First-principles data

[WC] Al4CO4 in Cmc21, #36, (010) surface plane, 8.6 Å thick film: ionization energy = 5.52 eV
[MACE-MPA-0 (machine-learned potential)] TaCoAl2 in P4/mmm, #123, Al_Co (q = 0) defect, 32-atom supercell, referenced to the pure elements: defect formation enthalpy ΔHf = 1.93 eV
[PBEsol+DMFT] CdI2-type SiS2, Nb_Si defect, Nb doping level: 11.1%: largest long-lived d-shell local moment in the paramagnetic state = 0.599 μB, largest instantaneous d-shell magnetic moment = 1.679 μB
[HISS] half-Heusler ZrRuSb, (110) surface plane, 6.6 Å thick film: theoretical band gap = 0.00 eV
[HSE] CaLa2ZrO6 in R-3, #148, (11-20) surface plane, 11.9 Å thick film: average nearest-neighbor distance ⟨dNN⟩ = 2.151 Å, geometric slab thickness excluding atomic radii = 10.71 Å, closest atom–atom distance = 1.958 Å
[GGA-PBEsol] CaRuO3 in P6322, #182, Y_Ca defect, site fraction 1/6: substitutional energy = -1.69 eV
[HSE] Cu2ZrF8 in I422, #97, (101) surface plane, 4.7 Å thick film: average nearest-neighbor distance ⟨dNN⟩ = 1.919 Å, geometric slab thickness excluding atomic radii = 2.351 Å, closest atom–atom distance = 1.868 Å
[SevenNet-0 (machine-learned potential)] Y3Bi2S in P-3m1, #164: heat of formation = -1.27 eV/atom
[GGA-PBEsol] V4Mo3 in R-3m, Ti substituting for V (site 1 of 2), 1 in 16: average DOS within approximately ±0.4 eV of the Fermi level = 0.986 states/eV per atom
[r²SCAN] Sc5Cu4Al in P4/mmm: volume per atom = 17.5 Å³ per atom
[r²SCAN+D3(BJ)] Ca2CdI6 in C2/m, #12, 2D sheet, layer count 1: E_vac − E_CBM = 3.60 eV
[GGA-PBEsol] HfMnIr2Co2Al2 in P-4m2: average DOS within approximately ±0.4 eV of the Fermi level = 0.308 states/eV per atom, spin polarisation in the vicinity of the Fermi level = 43.89 %, maximum atom-resolved spin moment = 3.087 μB
[rMS-RPBEl] ordered Zr0.5Ti1.5VSi3 in Pm, #6: average DOS within approximately ±0.4 eV of the Fermi level = 0.621 states/eV per atom
[LC-ωPBE] ordered LiBa0.5Ca0.5Bi in C2/m, #12: volume per atom = 28.6 Å³ per atom
[DD-r²SCANH] BaPbZr2O6 in Cm: theoretical largest spacing between adjacent energy levels near the Fermi level = 5.649 eV, theoretical HOMO-LUMO gap = 5.649 eV
[LDA] RbMgAgTe2 in I-4m2, #119, (100) surface plane, 11.2 Å thick film (remark: doubtful: it includes the strain energy of another functional's geometry): specific surface energy = 0.49 J/m2
[SCAN+rVV10] NiAlSn in F-43m: average DOS within approximately ±0.4 eV of the Fermi level = 0.318 states/eV per atom
[GGA-PBEsol] ordered MoS0.5Se1.5, Te_Se defect (site 2 of 3) in a sheet, site fraction 1/18: theoretical largest spacing between adjacent energy levels near the Fermi level = 1.560 eV, theoretical HOMO-LUMO gap = 1.560 eV
[HSE12] TiO2-II in Pbcn, #60: theoretical largest spacing between adjacent energy levels near the Fermi level = 4.766 eV, theoretical HOMO-LUMO gap = 4.766 eV; vs experimental value: TiO2 (Pbcn): band gap 3.18 eV (powder, nanostructure, valence-loss EELS and UV-VIS diffuse reflectance)
[HSE] CrP, (100) film, about 9 Å thick, with V for the outermost Cr: average DOS within approximately ±0.2 eV of the Fermi level = 0.184 states/eV per atom, spin polarisation in the vicinity of the Fermi level = -51.30 %, maximum atom-resolved spin moment = 2.143 μB
[GGA-PBEsol] In6AsSb5 in Amm2, #38: a-axis length = 17.17 Å, lattice constant b = 5.957 Å, c = 6.184 Å
[MACE-MPA-0 (machine-learned potential)] LaSmRh4Si4 in Cmmm, #65: K0 = 124 GPa
[HSE] SrMgS2O8 in R-3, N substituting for O (3-fold site), 1 in 24: substitutional energy = 4.99 eV
[r²SCAN] delafossite PdCoO2, Si_O defect, site fraction 1/14: substitutional energy = 5.05 eV
[r²SCAN] MgHf2C in R3m, #160, (11-20) surface plane, 6.5 Å thick film: work function φ = 3.26 eV
[r²SCAN+SOC] Y2Pt4NiAl3 in P-4m2, #115, Vac_Pt (q = 0) defect (site 3 of 3), 30 atoms per supercell: average DOS within approximately ±0.4 eV of the Fermi level = 0.493 states/eV per atom
[vdW-DF-cx] Ba3PtAs4 in Immm, #71, Vac_Ba (q = 0) defect (8-fold site), 40-atom supercell, referenced to the pure elements (remark: doubtful: it includes the strain energy of another functional's geometry): defect formation enthalpy ΔHf = 3.75 eV
[LDA] Ti2GaC in R-3m, #166, (11-20) surface plane, 7.6 Å thick film: average DOS within approximately ±0.2 eV of the Fermi level = 0.746 states/eV per atom
[LDA] CuHfNS in R-3m, #166, (11-20) surface plane, 9.0 Å thick film (remark: doubtful: it includes the strain energy of another functional's geometry): specific surface energy = 1.42 J/m2
[r²SCAN+D3(BJ)] NiAs-type AlP in P63/mmc, S substituting for P, 1 in 24: average DOS within approximately ±0.4 eV of the Fermi level = 0.083 states/eV per atom
[HSE] LiAuC2 in P-6m2, #187: theoretical largest spacing between adjacent energy levels near the Fermi level = 2.117 eV, theoretical HOMO-LUMO gap = 2.117 eV
[SOGGA] Mn3FeIr12 in Im-3m, #229: average DOS within approximately ±0.4 eV of the Fermi level = 1.070 states/eV per atom, spin polarisation in the vicinity of the Fermi level = 25.08 %, maximum atom-resolved spin moment = 2.508 μB